{"compound": "NaCaLuH6", "space_group": "P-6", "method": "BEEF-vdW", "reciprocal of the direction-averaged inverse hole effective mass [m_0]": 1.724}
{"compound": "monoclinic C2H8FN4O4P", "space_group": "Cc, no. 9", "system": "-1.5% uniaxial strain along [001]", "method": "r2SCAN+rVV10", "average volume per atom [Å3/atom]": 8.9, "observed": "unstrained C2H8FN4O4P (Cc): volume 9.40 Å³/atom (120 K, diffraction)"}
{"compound": "YNiSb", "space_group": "F-43m", "system": "-0.8% biaxial strain in the (001) plane", "method": "r²SCAN", "density [g/cm^3]": 7.136, "average nearest-neighbor distance [Å]": 2.731, "minimum distance from Ni to its nearest neighbors [Å]": 2.731, "maximum first-shell bond length around nickel [Å]": 2.731, "strain component in the direction normal to (001) [%]": 0.368}
{"compound": "cubic Sn2Ge", "space_group": "Fm-3m, no. 225", "method": "HSE", "calculated energy gap [eV]": 0.00}
{"compound": "trigonal HfInNaF6", "space_group": "P312, no. 149", "method": "PET-OMat-S (machine-learned potential)", "remark": "without LO-TO splitting", "highest Γ-point phonon frequency [cm^-1]": 561}
{"compound": "rhombohedral Hg2Cd2MgS5", "space_group": "R3m, no. 160", "method": "GGA-PBEsol", "reciprocal of the direction-averaged inverse hole effective mass [m_0]": 0.180}
{"compound": "hexagonal PtZr3Hf3Sb2", "space_group": "P-62m, no. 189", "method": "GGA-PBEsol", "density of states N(E) averaged over approximately EF ± 0.2 eV [states/eV per atom]": 0.603}
{"compound": "trigonal Ga3B5N5As3", "space_group": "P3m1, no. 156", "method": "DFT-LDA", "density of states N(E) averaged over approximately EF ± 0.4 eV [states/eV per atom]": 0.277}
{"compound": "thortveitite-type indium pyrosilicate", "system": "+1.6% uniaxial strain along [001]", "method": "HSE", "calculated Eg (direct) [eV]": 4.800, "strain energy per atom [meV per atom]": 1.416, "σ (uniaxial, tension positive) [GPa]": 2.546}
{"compound": "trigonal Sn2SiSSe5", "space_group": "P3m1, no. 156", "system": "on the lattice of Sn2GeSSe5", "method": "r2SCAN+rVV10", "calculated Eg (direct) [eV]": 0.918}
{"compound": "211 MAX phase AlTa2C", "method": "r²SCAN", "c33 [GPa]": 350.3, "c44 [GPa]": 163.5, "Poisson's ratio (Hill)": 0.242, "polycrystalline longitudinal elastic wave velocity vl [km s⁻¹]": 5.714, "shear sound speed (polycrystalline) [km s⁻¹]": 3.333, "ΘD (elastic) [K]": 453.9, "observed": "Poisson's ratio 0.2 (211 MAX phase), longitudinal speed of sound 5350 m/s (211 MAX phase), transverse speed of sound 3250 m/s (211 MAX phase), Debye temperature 326 K (211 MAX phase, calorimetric)"}
{"compound": "C40 CrSi2", "space_group": "P6222", "method": "LAK", "remark": "doubtful: it includes the strain energy of another functional's geometry", "formation energy [eV atom⁻¹]": -0.06, "observed": "formation enthalpy -23 kcal/mol (298 K)"}
{"compound": "orthorhombic MnTlAgTe2", "space_group": "F222, no. 22", "system": "at 2 GPa", "method": "HSE", "largest on-site spin moment [Bohr magnetons]": 4.406}
{"compound": "cubic GaYO3", "space_group": "Pm-3m, no. 221", "method": "DD-RSH-CAM", "calculated Eg (direct) [eV]": 5.975}
{"compound": "rhombohedral Nb3HfO8", "space_group": "R-3m, no. 166", "system": "-2% biaxial strain in the (0001) plane", "method": "HSE", "calculated energy gap [eV]": 0.00}
{"compound": "triclinic C30H32N2O2", "space_group": "P-1, no. 2", "method": "TASK", "calculated Eg (direct) [eV]": 1.054}